According to GGA-PBEsol, AlBP2 in R3m (+2% uniaxial strain along [11-20], other dimensions held) has a mean nearest-neighbour (NN) spacing of 2.082 angstrom, a minimum first-shell coordination distance d_min of B of 1.971 angstrom and a maximum first-shell bond length around boron of 2.144 angstrom. According to GGA-PBEsol, Hg2Ge in Fm-3m (remark: without LO-TO splitting) has a maximum zone-center phonon frequency (no LO-TO splitting) of 89 cm^-1. At the GGA-PBEsol level, La4PSe3 in Pm-3m (remark: doubtful) shows a mixing enthalpy with respect to Fm-3m LaSe and Fm-3m LaP of -35.82 meV/atom. Experimentally, unstrained KTaO3 (Pm-3m) has a smallest direct gap of 4.15 eV (295 K, spectroscopic ellipsometry). At the GGA-PBE level, cubic potassium metatantalate ((001) in-plane biaxial strain of -1.2%) shows a theoretical minimum direct energy gap of 2.755 eV. According to mBJ, zinc-blende SiGe in F-43m (at 0.5 GPa) has a mh* (harmonic average over directions) of 0.190 mₑ. At the GGA-PBE level, Ta2VN3 in P-62m, No. 189 shows a cell volume per atom of 11.0 A^3/atom. According to PBE+D4, InGa2AlAs4 in P-4m2, No. 115 has a cell volume per atom of 24.3 A^3/atom. At the r²SCAN level, copper tantalum sulfide in I-42m, No. 121 shows a cell volume per atom of 18.7 A^3/atom. In the lab, CuInTe2 (I-42d) shows a Young's modulus of 64 GPa (chalcopyrite, ultrasound). According to GGA-PBEsol, chalcopyrite copper indium ditelluride has a Voigt–Reuss–Hill shear modulus of 20.82 GPa, a VRH Young's modulus of 54.97 GPa, a C11 of 68.38 GPa, a C12 of 42.68 GPa, a C13 of 42.01 GPa and a C33 of 67.61 GPa. According to GGA-PBEsol, ScGaN2 in P3m1 has a ΔHf of -1.12 eV/atom. According to r²SCAN, LiGaAs in P6_3/mmc, No. 194 (remark: doubtful) has an electronic DOS in a window of about ±0.2 eV centered on the Fermi energy of 0.179 states/eV per atom. At the GGA-PBEsol level, Na7LiO4 in P-43m, No. 215 shows an average electron effective mass of 0.34 mₑ. In experiments on ScRu (Pm-3m), the volume is 16.43 Å³/atom (diffraction). At the GGA-PBEsol level, B2 ScRu shows a cell volume per atom of 15.9 A^3/atom. At the HSE06@PBE level, AlB2P2As in I-4m2 (+1.5% uniaxial strain along [001]) shows a theoretical band gap of 1.16 eV. As measured, Al4C3 (R-3m) has a highest zone-centre phonon of 864 cm⁻¹ (the highest of six Raman-active modes, at room temperature, by Raman spectroscopy, on a powder). According to GGA-PBEsol, rhombohedral Al4C3 in R-3m (remark: without LO-TO splitting) has a maximum zone-center phonon frequency (no LO-TO splitting) of 858 cm^-1. Experiment gives WC (P-6m2) a resistivity of 20 μΩ cm (δ-WC, hexagonal). According to GGA-PBEsol, hexagonal tungsten monocarbide in P-6m2, No. 187 has an electrical resistivity at 300 K of 11.1 micro-ohm cm.